First-principles data

Compound & Symmetry & System & Functional & Remark & Result & measured \\
\hline
AlBNAs & Pmm2 & on the lattice of AlBNP & HSE06 & without LO-TO splitting & highest Γ-point phonon frequency 851 cm⁻¹ & - \\
HfNb$_2$O$_7$ & Pa$\bar{3}$ & 4 GPa & r2SCAN & - & V/N 17.1 Å³/atom & - \\
Ni2In-type MnCoGe & - & +2.4% biaxial strain in (10$\bar{1}$0), no Poisson relaxation & AM05 & - & density of states within about 0.2 eV of the Fermi energy 0.902 states/eV per atom; spin polarization near the Fermi level -28.07 %; highest spin moment of any atom 3.126 μ_B & MnCoGe (hexagonal Ni2In-type, P63/mmc): ordered moment = 2.4 μB (for Mn, NMR) \\
ZrTiSi & P$\bar{6}$2m & - & PBEsol & - & calculated VBM–CBM gap 0.00 eV & - \\
Ta2AgCu5 & P4/mmm & - & r2SCAN & - & mass density 11.99 g cm⁻³; mean NN distance 2.589 Å; length of lattice vector a 4.260 Å; unit cell dimension c 6.010 Å; ⟨d⟩ from the Cu site to its 12 NNs 2.728 Å & - \\
KMgAsCl$_6$ & P312 & - & PBEsol & - & min. optical phonon freq. at Γ (imag. as negative) 54.85 cm⁻¹; mean electronic dielectric constant ε$_∞$ 3.201; zero-frequency electronic refractive index (directional average) 1.789; birefringence Δn (n$_e$ − n$_o$) -0.175 & - \\
Be$_3$ZnSe$_3$Te & Pm & - & r2SCAN & - & E$_{form}$ -0.73 eV/atom & - \\
CoNiCu & I4mm & - & HSE06 & - & calculated VBM–CBM gap 0.00 eV & - \\
TiNi2Si2 & I4/mmm & - & optB86b-vdW & - & E$_{form}$ -0.63 eV/atom & - \\
InSiS$_3$ & C2/m & - & r2SCAN+D3(BJ) & - & directional harmonic mean hole mass ⟨1/m$_h$*⟩⁻¹ 1.165 m_0 & - \\
Nb$_2$W$_2$CN & I$\bar{4}$m2 & - & TM & doubtful: it includes the strain energy of another functional's geometry & E$_{form}$ -0.46 eV/atom & - \\
Mg$_2$Pb$_2$S$_3$Se & R3m & - & HSE06 & - & mass density 4.542 g cm⁻³; mean NN distance 2.582 Å; length of lattice vector a 4.102 Å; unit cell dimension c 48.03 Å; ⟨d⟩ from the Pb site to its 4 NNs 2.907 Å & - \\